Computed values

AlIn3N3As (R3m)
functional: DFT (PBE)
remark: doubtful
DOS within ~0.2 eV of E_F: 0.073 states/eV per atom

In6P3As2Sb (P-4m2)
functional: PET-OMAD-S (machine-learned potential)
E_f: -0.16 eV atom⁻¹

Al2LuScO6 (Pmma), 2 GPa
functional: DFT (PBEsol)
computed minimum vertical band gap: 3.684 eV

ZnAgLa2Sb4 (P-4m2), (001) plane strained biaxially by -1%
functional: DFT (PBE)
volume per atom: 26.5 Å^3/atom

Mo2W5N7 (P-6m2), under uniaxial strain of -2% in the [0001] direction
functional: r2SCAN meta-GGA
volume per atom: 10.2 Å^3/atom

CdCu2O4 (I4_1/amd)
functional: DFT-LDA
length of lattice vector a: 5.429 angstrom
theoretical density: 6.210 g/cm³
average nearest-neighbor distance: 1.869 angstrom
shortest interatomic distance involving Cu: 1.822 angstrom

BiK3 (Fm-3m), 2 GPa
functional: DFT (PBE)
volume per atom: 36.5 Å^3/atom
experiment: BiK3 (P63/mmc) at ambient pressure: volume 45.17 Å³/atom (diffraction)

AlInO3 (Pm-3m)
functional: vdW-DF-C09
remark: doubtful: it includes the strain energy of another functional's geometry
E_f: -2.12 eV atom⁻¹